Computed values

Within vdW-DF-C09, BaLa₂O₄ [Cmcm, no. 63] ([100] axis strained uniaxially by +1.5%) is found to have a mean electron mass of 0.75 m_e.
Within DFT-PBEsol, TiAlTa₂O₈ [P2, no. 3] is found to have a density of 7.447 g/cm³, a mean distance to the nearest neighbour of 1.924 Å, a lattice constant a of 4.580 Å, a lattice constant b of 5.537 Å, a lattice constant c of 4.967 Å and a β of the conventional cell of 91.36 °.
PdCu [Pmmn, no. 59] (in the unit cell of PdAg) was studied in DFT (r2SCAN), where its elastic Debye temperature equals 207.6 K.
Within hybrid DFT (HSE06), MnGe₄S₅ [I4, no. 79] (alternating spin-up and spin-down (101) planes) is found to have a largest spin moment on one atom of 4.462 μB.
Pd2AuIn [P4/mmm] was studied in PBEsol+DMFT, where its largest lasting moment of a d shell in the paramagnet equals 0.014 μB, its largest instantaneous moment of a d shell equals 0.666 μB and its mass enhancement of the quasiparticles equals 1.015.
TiS₃ (titanium trisulphide) [P2₁/m, no. 11] (applied [100]–[010] shear of +3.6%) was studied in MGGAC, where its computed band gap equals 0.57 eV. Measurements on unstrained TiS3 (P21/m) find a band gap of 1.07 eV (optical absorption).
Within DFT-PBEsol, cubic monocalcium silicate perovskite (biaxial ε_∥ = -0.75%, (001) plane) is found to have a computed smallest direct gap of 5.221 eV.
Within PET-MAD-S 1.6 (machine-learned potential), SrVAsO6 [P312] is found to have an elastic constant C44 of 43.15 GPa, a Poisson's ratio (Hill average) of 0.315, a longitudinal speed of sound in a polycrystal of 6.380 km/s, a transverse speed of sound in a polycrystal of 3.315 km/s and an elastic Debye temperature of 474.3 K.
Within DFT (r2SCAN), Rb₂MnCl₆ [Fm3̄m, no. 225] (up-up-down-down spin configuration) is found to have a largest spin moment on one atom of 3.072 μB and an energy relative to the parallel start of -2.903 meV per Mn atom.
Within rVV10, CH₄N₂Se [P2₁2₁2, no. 18] (remark: doubtful) is found to have a hole mass (harmonic mean over directions) of 1.208 m_e.
Hf₄Co [Ibam, no. 72] was studied in MACE-MPA-0 (machine-learned potential), where its shear modulus (Hill average) equals 31.78 GPa, its Young's modulus (Hill average) equals 86.48 GPa, its Poisson's ratio (Hill average) equals 0.361, its longitudinal speed of sound in a polycrystal equals 3.354 km/s, its transverse speed of sound in a polycrystal equals 1.566 km/s and its elastic Debye temperature equals 194.0 K.
Be₂Hg₂ZnTe₅ [I4̄m2, no. 119] was studied in DFT-PBEsol, where its elastic constant C13 equals 40.72 GPa, its elastic constant C33 equals 73.91 GPa, its elastic constant C44 equals 27.94 GPa, its Poisson's ratio (Hill average) equals 0.308, its longitudinal speed of sound in a polycrystal equals 3.457 km/s and its transverse speed of sound in a polycrystal equals 1.822 km/s.